First-principles data

Li2O (space group Fm-3m), (110) surface, 11.3 Å film by PBEsol -> ionization potential (IP) 4.92 eV
LaAgIn5 intermetallic (space group P4/mmm) by MS0 -> density of states within about 0.4 eV of the Fermi energy 0.423 states/eV per atom
In3SnBi (space group C2/m), Ga substituting for In (next to 3 Bi, 6 In and 3 Sn), 1 in 18 by PBEsol (remark: doubtful) -> density of states within about 0.4 eV of the Fermi energy 0.450 states/eV per atom
titanium ruthenium germanide (TiRu4Ge3) (space group I4/mmm), Mn substituting for Ti, on 1 of 4 sublattice sites by PBEsol (remark: doubtful) -> substitution energy E_sub 1.90 eV
hexagonal lithium peroxide, Mg substituting for Li (site 2 of 2), on 1 of 16 sublattice sites by HSE06 (remark: doubtful) -> calculated max. energy gap near E_F 1.810 eV; vs experimental value: undoped LiO (P63/mmc): optical gap 3.0 eV (powder, 295 K, UV/Vis diffuse reflectance)
strontium iron gold oxide (Sr2FeAuO6) (space group R-3), (11-20) surface, slab thickness = 8.4 Å by HSEsol (remark: not the ground state) -> maximum atom-resolved spin moment 3.219 μB
rubidium beryllium chloride (RbBeCl3) (space group C2/m), neutral vacancy on the Cl sublattice (4-fold site), 30-atom simulation cell, with respect to the elemental phases by HSE06 -> E_f 4.59 eV
Ta2Nb5 (space group R-3m), (0001) surface, 19.9 Å film by vdW-DF3-opt2 -> density of states within about 0.2 eV of the Fermi energy 1.313 states/eV per atom
Ti6MoCu intermetallic (space group I4/mmm) by PBEsol (remark: without LO-TO splitting) -> highest optical phonon frequency at Γ 254 1/cm
Cu2CdGeSe4 (copper cadmium germanium selenide) (space group Pc), neutral Ge-on-Cd antisite defect, 32-atom host supercell by HSE06 -> calculated max. energy gap near E_F 0.968 eV, calculated gap between the highest occupied and lowest unoccupied levels 0.968 eV; vs experimental value: undoped Cu2CdGeSe4 (α, stannite type, I-42m): band gap 1.2 eV
barium platinum gallium antimonide (Ba2Pt4Ga3Sb) (space group C222), Y substituting for Ba, on 1 of 6 sublattice sites by r2SCAN -> density of states within about 0.4 eV of the Fermi energy 0.390 states/eV per atom
rubidium cadmium arsenide (Rb2Cd5As4) (space group Cmcm), neutral vacancy on the Cd sublattice (site 2 of 3), 44-atom simulation cell, with respect to the elemental phases by LDA (remark: doubtful: it includes the strain energy of another functional's geometry) -> E_f 1.32 eV
Al (space group Immm), Nb substituting for Al, 1 in 48 by r2SCAN (remark: doubtful) -> substitution energy E_sub -1.05 eV
Ba2KO6I (space group R-3) by HSE06 -> calculated max. energy gap near E_F 4.764 eV, calculated gap between the highest occupied and lowest unoccupied levels 4.764 eV
iridium indium oxide (IrInO4) (space group P21/c), (001) surface, slab thickness = 5.2 Å by TASK -> electron affinity χ 5.47 eV
CrIr5 (space group Cmmm), (010) surface, 22.7 Å film by MACE-MPA-0 (machine-learned potential) -> surface energy γ 2.63 J m⁻²